DFT results

Cs2CdI2Br2 (Ama2); r2SCAN+rVV10; magnetic moment per atom: 0.0 Bohr magnetons per atom
triclinic Na23Tb3Mn10O36 (P1); r2SCAN+U; formation energy per atom: -2.1 eV atom⁻¹
orthorhombic CsMgFeSeS2 (Cmcm); r2SCAN+rVV10; ρ_calc: 3.76 g/cm³; cohesive energy of the solid: 3.89 eV atom⁻¹
orthorhombic Co4NiZn (Amm2); r2SCAN; V/N: 11 Å3/atom
triclinic Ni7O8 (P-1); r2SCAN+U; formation energy per atom: -1.1 eV atom⁻¹
Ba4MnNbO8 (Cmmm); r2SCAN+U; V/N: 16 Å3/atom
trigonal LuOF (P-3m1), non-spin-polarized; HSE06+D3; formation energy per atom: -4.0 eV atom⁻¹
tetragonal Cu2ZnGeTe4 (I-4); HSEsol; V/N: 27 Å3/atom
monoclinic CoPtO4 (P2/m); r2SCAN; magnetic moment per atom: 0.2 Bohr magnetons per atom
rhombohedral KErS2 (R-3m); r2SCAN+rVV10; ρ_calc: 4.52 g/cm³; ΔE vs. competing phases: -131 meV per atom
Be2SeS (I-42d); r2SCAN+rVV10; magnetic moment per atom: 0.0 Bohr magnetons per atom
LiMnVO4 (Pc); r2SCAN+U; V/N: 14 Å3/atom; vs experimental value: LiMnVO4 (Cmcm): volume 11.45 Å³/atom (297 K, diffraction)
Ti2TaN3 (Immm); r2SCAN; ρ_calc: 8.92 g/cm³; ΔE vs. competing phases: 89 meV per atom; cohesive energy of the solid: 6.94 eV atom⁻¹; D(EF): 0.43 per eV per atom
cubic Ho6Bi2ON (Fm-3m); r2SCAN (remark: 4f moments left out); magnetic moment per atom: 0.0 Bohr magnetons per atom
rhombohedral CuRhF6 (R-3), transition: Curie; PBE linear response, mean field; Curie temperature TC in the mean-field approximation (linear-response method): 411 K
monoclinic RbK2Mo3As3 (P21/m); r2SCAN; formation energy per atom: -0.4 eV atom⁻¹
trigonal Ba6N3I2Cl (P-3m1); HSE06; calculated energy band gap: 1.9 eV
monoclinic NaBH4S4 (Pc); r2SCAN; V/N: 17 Å3/atom
orthorhombic TeO2 (Fdd2); r2SCAN; calculated energy band gap: 3.6 eV; vs experimental value: TeO2 (amorphous): optical gap 3.37 eV
tetragonal Y4Ga3 (P4/mmm), element: Li; r2SCAN; average voltage V_ave on Li uptake: 0.33 V
orthorhombic ZrCrB8 (Pmmm); r2SCAN; ρ_calc: 4.05 g/cm³; ΔE vs. competing phases: 421 meV per atom; cohesive energy of the solid: 5.90 eV atom⁻¹; D(EF): 0.27 per eV per atom
KTP-type KVO(PO4); r2SCAN+U (remark: the magnetic order is undecided); magnetic moment per atom: 0.1 Bohr magnetons per atom
tetragonal LiCr2F6 (P42nm); r2SCAN+U; formation energy per atom: -3.0 eV atom⁻¹
tetragonal GdFePO (P4/nmm); r2SCAN; ρ_calc: 6.96 g/cm³; ΔE vs. competing phases: -37 meV per atom; cohesive energy of the solid: 5.77 eV atom⁻¹; D(EF): 0.05 per eV per atom
monoclinic Hg2FeWO6 (C2/m); r2SCAN+U; V/N: 24 Å3/atom
cubic Mn7O8 (Fm-3m); the learned potential PET-OMATPES (at r2SCAN+U's structures); energy above the mixture or the other candidate (machine-learning potential): 22 meV per atom; pressure predicted by a machine-learning interatomic potential for the DFT-relaxed cell: -0.5 GPa
orthorhombic LiPrPtSn (Cmc21); r2SCAN; ρ_calc: 8.77 g/cm³; ΔE vs. competing phases: 6 meV per atom; D(EF): 0.27 per eV per atom
monoclinic PbU2O4F4 (C2/m); r2SCAN+rVV10; ρ_calc: 7.97 g/cm³; ΔE vs. competing phases: 29 meV per atom; cohesive energy of the solid: 6.06 eV atom⁻¹
hexagonal ScMnB4 (P6/mmm); r2SCAN; formation energy per atom: -0.6 eV atom⁻¹
monoclinic CoPt3O4 (C2/m); r2SCAN+U; V/N: 12 Å3/atom
monoclinic CsBiO2 (P21/c); r2SCAN; V/N: 23 Å3/atom
cubic AlF3 (P213); r2SCAN; ρ_calc: 3.25 g/cm³; cohesive energy of the solid: 5.30 eV atom⁻¹; vs experimental value: AlF3 (R-3c): cohesive energy 2067.5 kJ/mol (298 K, enthalpy of atomisation at 298.15 K); AlF3 (trigonal, R-3c): density 3.1 g/cm³